crystal	space group	case	theory	remark	result	measured
Pb3ZnSnGe4O14	C2	-	DFT-PBEsol	-	energy of formation -1.56 eV per atom	-
PdAu2TiO6	C2/m	-	rev-vdW-DF2	-	density 8.53 g/cm³; energy above competing phases 103 meV/atom	-
cubic perovskite Cl3MgRb	-	-	r2SCAN+rVV10	-	net moment 0.00 μB per atom	-
tetragonal B2C2Sr	P4/mbm	(001) face	DFT-r2SCAN	-	surface energy 1.25 J/m²	-
tetragonal Ga4S12Tl2Zn3	I-4	-	DFT-HSE06	-	computed band gap 2.46 eV	-
orthorhombic Ba2C6Th	Cmmm	-	r2SCAN+rVV10	-	energy of formation -0.16 eV per atom	-
A15 GaNb3	Pm-3n	-	DFT-r2SCAN	-	density 8.41 g/cm³; energy above competing phases 45 meV/atom; cohesive energy 5.77 eV/atom; states at Fermi level 1.55 per eV per atom	-
monoclinic Ge2Li6O9Sn	C2/m	-	DFT-r2SCAN	-	binding energy of a hydrogen-like donor 46.50 meV; orbital radius of a hydrogen-like donor 10.5 Å; static permittivity that screens a point charge 14.6	-
(Be, In)-codoped GaN (10^19 and 10^19 cm⁻³, respectively) grown at 700 °C, an anion share of 1 and a hydrogen partial pressure of 10^0 bar	-	-	VASP (PBEsol with hybrid band edges)	hydrogen from H2 or its compound with the anion, whichever gives it the lower chemical potential	acceptor level 0.406 eV	-
3R-AlCuO2	-	-	DFT-HSE06	-	computed band gap 3.52 eV	-
orthorhombic GaSeZr	Pnma	(101) face	r2SCAN+rVV10	-	surface energy 1.04 J/m²	-
CoBe2Al3	C2/m	-	DFT-r2SCAN	-	net moment 0.00 μB per atom	-
monoclinic Br2FIn	C2/m	(001) face	HSE06, with the vacuum from r2SCAN+rVV10	-	ionisation energy by HSE06 8.07 eV; electron affinity by HSE06 4.16 eV	-
sulvanite-type Cu3S4Ta	-	-	DFT-r2SCAN	-	density 5.01 g/cm³; energy above competing phases -64 meV/atom; cohesive energy 4.65 eV/atom	-
orthorhombic Ag2O7SbTe	Imma	-	DFT-r2SCAN	-	net moment 0.11 μB per atom	-
orthorhombic LaMgSi	Pnma	-	DFT-r2SCAN	-	volume 24.4 Å³ per atom	-
silicon containing 10^20.25 gallium atoms per cm³, grown in a 10^0 bar hydrogen atmosphere at 1200 °C and then heat-treated at 725 °C	-	-	HSE (25% exact exchange in Si, 33% in Ge)	-	acceptor level 0.0513 eV	-
K2H2TeO5	P-1	-	DD-r2SCANH with spin-orbit coupling	-	computed band gap 7.11 eV	-
rhombohedral MgTl	R-3m	-	DFT-r2SCAN	-	volume 25.7 Å³ per atom	MgTl (Pm-3m): volume 23.88 Å³/atom (diffraction)
LaNi2Sb2	P4/nmm	-	DFT-r2SCAN	-	volume 20.3 Å³ per atom	-
tetragonal Ba2F10Pb2Zn	I4/mmm	element: F, temperature: 800, vacancies: 0	PET-MAD, by classical dynamics	from simulated cells that differ widely	log10 of F's tracer diffusion coefficient (or its upper limit) at 800 K in the perfect crystal, in dynamics under a universal potential -6.35 cm²/s; log10 of F's ionic conductivity (or its upper limit) at 800 K in the perfect crystal, in dynamics under a universal potential -1.27 S/cm; activation energy of F's diffusion in the perfect crystal, in dynamics under a universal potential 0.72 eV	-
Mg(OH)2	R-3m	(0001) surface	r2SCAN+rVV10	-	surface energy 0.22 J/m²	-
tetragonal FOPb	P-4m2	-	DFT-r2SCAN	-	net moment 0.00 μB per atom	-
rhombohedral Ba5Cl2F8	R3m	-	DFT-r2SCAN	-	volume 20.9 Å³ per atom	-